ordered Mg0.25Cd0.25Hg0.5Te (P4mm) was studied in PET-MAD-S 1.6 (machine-learned potential), where its lowest optical phonon frequency at Γ (imaginary shown as negative) equals 26.61 cm^-1.
AlFeRh2 (P4/mmm) was studied in PET-OMat-S (machine-learned potential), where its bulk modulus K equals 185 GPa.
Within optB86b-vdW, W2Pt4Ni3 (C2/m) is found to have a D(E) averaged from about 0.2 eV below to about 0.2 eV above EF of 0.476 states/eV per atom.
In3BAs2Sb2 (Pmm2) was studied in PBEsol, where its isotropic aggregate VS equals 1.962 km/s and its Debye temperature (elastic) equals 218.5 K.
Within PET-OMat-S+D3(BJ) (machine-learned potential), Ti2Sn3S6Se4 (P3m1) (remark: without LO-TO splitting) is found to have a highest-frequency Γ mode without LO–TO splitting of 356 cm^-1.
Within SevenNet-0 (machine-learned potential), BaGa2O4 (Pnma) is found to have a bulk modulus K of 107 GPa.
Within r2SCAN+D3(BJ), ReSe4V (Cm) is found to have a shortest Se–neighbor distance in the first coordination shell of 2.437 angstrom and a d_max from Se to its first coordination shell of 2.590 angstrom.
Within HSE06, Pb2Se3 (R-3c) (+1% (0001) biaxial strain, out-of-plane dimension fixed) is found to have a D(E) averaged from about 0.2 eV below to about 0.2 eV above EF of 0.677 states/eV per atom.
Within PBEsol+D3(BJ), C14H8S6 (P21/c) (at 1 GPa) is found to have an electron effective mass m* of 2.12 m_0.
CoCr6Ni (P-6m2) was studied in RPA@PBEsol (remark: doubtful: it includes the strain energy of another functional's geometry), where its heat of formation equals 0.3 eV atom⁻¹.
Within PBEsol, F8K2LuY (P4/mmm) is found to have a D_calc of 4.649 g/cm³, a mean nearest-neighbor separation of 2.329 angstrom, a lattice parameter along the a axis of 3.789 angstrom, a c-axis lattice parameter of 24.58 angstrom and an average nearest-neighbor distance at the 8-coordinate Y site of 2.274 angstrom.
Hf3NNi (Cmcm) was studied in PBEsol (remark: without LO-TO splitting), where its highest-frequency Γ mode without LO–TO splitting equals 521 cm^-1.
Al2Au5Bi2Co (P3m1) was studied in MACE-MPA-0 (machine-learned potential), where its lowest optical phonon frequency at Γ (imaginary shown as negative) equals 17.47 cm^-1.
C12H6Se6 (C2/c) was studied in r2SCAN+D3(BJ), where its lattice parameter along the a axis equals 23.98 angstrom, its unit cell dimension b equals 10.57 angstrom, its c-axis lattice parameter equals 5.735 angstrom, its D_calc equals 2.854 g/cm³, its mean nearest-neighbor separation equals 1.360 angstrom and its conventional unit cell angle β equals 93.05 degrees. Experimentally, C12H6Se6 (C2/c) has a = 24.64, b = 11.077, c = 5.64 Å (single crystal, 295.02 K, single-crystal X-ray diffraction, on the paper's own axes).
Within r2SCAN, AsW (I41md) (at the lattice parameters of TaAs) (remark: without LO-TO splitting) is found to have a highest-frequency Γ mode without LO–TO splitting of 259 cm^-1.
LiPSr (P63/mmc) was studied in PBEsol, where its heat of formation equals -1.0 eV atom⁻¹.